DFT results

Crystal; Symmetry; Case; experimental value; Method; Cell volume per atom [Å3/atom]
ordered Mg0.5Zn0.5Se; P3m1, trigonal; -; -; r2SCAN meta-GGA; 24.5
rock-salt CaSe; -; +1% uniaxial strain along [001]; -; MACE-MPA-0+D3(BJ) (machine-learned potential); 25.7
ZrMoC2; P-6m2, hexagonal; -; -; DFT (PBEsol); 11.2
TiSiC2; P-4m2, tetragonal; -; -; DFT (PBEsol); 11.6
3C-SiC; -; -1% uniaxial strain along [110]; unstrained SiC (F-43m): volume = 10.35 Å³/atom (diffraction); DFT (PBEsol); 10.3
Ca2Ge; Fm-3m; -; Ca2Ge (P63mc): volume = 31.39 Å³/atom (diffraction); DFT (PBE); 31.3
α-ThSi2-type LaSi2; I41/amd; -; -; PET-OMAD-S (machine-learned potential); 20.9
w-BN; P63mc; -; BN (F-43m): volume = 5.91 Å³/atom (diffraction); AM05; 5.9
CdAs2O6; P-31m, trigonal; -; volume = 10.91 Å³/atom (293 K, diffraction); DFT (PBEsol); 11.2
AlAg; P4/mmm, tetragonal; -; AlAg (R-3m): volume = 17.18 Å³/atom (diffraction); EAM (force field); 16.7
B2 MgAu; Pm-3m, cubic; -; volume = 17.48 Å³/atom (diffraction); optB88-vdW; 17.8
AlB2-type YB2; -; at 8 GPa; YB2 (P6/mmm) at ambient pressure: volume = 11.98 Å³/atom (diffraction); DFT (PBEsol); 11.3
B2AsSb; R3m; +1.5% uniaxial strain along [0001]; -; DFT (PBEsol); 15.9
ZrHfC; R3m; -; -; DFT (PBE); 16.9
rhombohedral Al4C3; R-3m, rhombohedral; +1.6% uniaxial strain along [0001]; unstrained Al4C3 (R-3m): volume = 11.42 Å³/atom (diffraction); PET-MAD-S 1.6 (machine-learned potential); 11.7
InSb-I; -; -; volume = 34.12 Å³/atom (diffraction); DFT (PBE); 36.1
β-Sn; -; -; volume = 27.06 Å³/atom (298 K, diffraction); GFN1-xTB (tight binding); 22.2
InAlN2; R-3m; -; -; DFT (PBEsol); 10.4
ordered Na0.75Li0.25I; Pm-3m, cubic; -; -; DFT (PBE); 33.2
zinc-blende GaAs; -; -3% biaxial strain in the (001) plane; unstrained GaAs (F-43m): volume = 22.59 Å³/atom (diffraction); MS2; 21.8
ordered AlAs0.5Sb0.5; P-4m2, tetragonal; -1.2% uniaxial strain along [001]; -; DFT-LDA; 25.2
δ-TiN; -; at 10 GPa; TiN (Fm-3m) at ambient pressure: volume = 9.49 Å³/atom (diffraction); DFT (PBEsol); 9.0
A15 V3Si; Pm-3n; at 9 GPa; V3Si (Pm-3n) at ambient pressure: volume = 13.03 Å³/atom (diffraction); DFT (PBEsol); 12.1
YPd2Si2; I4/mmm, tetragonal; -; -; PET-OMAD-S (machine-learned potential); 16.6